Calculated properties

[r2SCAN+rVV10] YPtSb (F-43m), (110) surface, 9.2 Å film: computed band gap = 0.00 eV [lab value: bulk YPtSb (F-43m): band gap = 0.16 eV (high-temperature resistivity)]
[DFT (r2SCAN)] GeSi3O8 (Cmmm), neutral Si vacancy (site 1 of 2), 24-atom cell: net spin moment of the cell = 3.97 μB, largest spin moment on one atom = 0.495 μB
[DFT (PBE)] ordered Hf0.25Ti0.75Si0.5Ge0.5 (Pm), Ta substitutional on Ti (Ta(Ti)) (site 3 of 3), x_Ta = 16.7% (remark: doubtful: the average over energy may be far from the value at the Fermi level itself, and can even change the other way): density of states within about 0.4 eV of the Fermi level = 0.478 states/eV per atom
[DFT (LDA)] Ag3Cu2Mg3 (C222): volume = 15.3 Å³ per atom
[PW91] ordered BeTe0.75Se0.25 (P-43m): mean electronic relative permittivity = 7.154, long-wavelength refractive index (mean over directions) = 2.675, birefringence (extraordinary less ordinary index) = 0.000
[MACE-MPA-0+D3(BJ) (machine-learned potential)] indium monoantimonide (P3m1), Sn substitutional on In (Sn(In)), on 1 of 18 sublattice sites: substitution energy = 0.47 eV
[DFT (LDA)] Zr2CN (Pmmm), O substitutional on N (O(N)), biaxially strained by +3% in the (100) plane ({110} in cubic notation), substituted fraction 1/8: density of states within about 0.4 eV of the Fermi level = 0.269 states/eV per atom
[DFT (PBEsol)] Al2FeB6 (R-3m): density of states within about 0.4 eV of the Fermi level = 0.201 states/eV per atom, spin polarisation near the Fermi level = 28.16 %, largest spin moment on one atom = 1.934 μB
[SCAN] SnFe3 (Fm-3m): net magnetic moment = 1.80 μB per atom [lab value: SnFe3 (P63/mmc): saturation moment per atom = 1.7 μB (single crystal, 2 K, SQUID magnetometry)]
[r2SCAN+rVV10] TiMoTe4 (Pmn21) (remark: doubtful: it includes the strain energy of another functional's geometry): formation energy = -0.45 eV per atom
[DFT (PBEsol)] Ge2STe (Cm), (010) surface, 4.0 Å film: computed smallest direct gap = 1.256 eV
[DFT (r2SCAN)] ordered Si0.5Ge0.5 (P2_1/m), Bi substitutional on Ge (Bi(Ge)) (next to 3 Ge and 1 Si), biaxially strained by +2% in the (001) plane ({110} in cubic notation), substituted fraction 1/16 (remark: doubtful: it includes the strain energy of another functional's geometry): substitution energy = 1.50 eV
[DFT (PBE)] elemental silicon, (001) face, 5.4 Å layer with hydrogen surface passivation (remark: doubtful: it includes the strain energy of another functional's geometry): surface energy relative to the bulk and H2 molecules = 0.413 J/m²
[DFT (PBEsol)] β-ZrSi (Cmcm), (110) surface, 10.5 Å film: work function = 2.79 eV
[DFT (PBEsol)] nickel thiogallate, neutral missing S atom (v(S)) (3-fold site) in a sheet, 28 atoms/cell (remark: doubtful): density of states within about 0.4 eV of the Fermi level = 0.358 states/eV per atom, spin polarisation near the Fermi level = 0.97 %, net spin moment of the cell = 2.811 μB, largest spin moment on one atom = 0.828 μB
[DFT (PBE)] MoP (P-6m2): formation energy = -0.69 eV per atom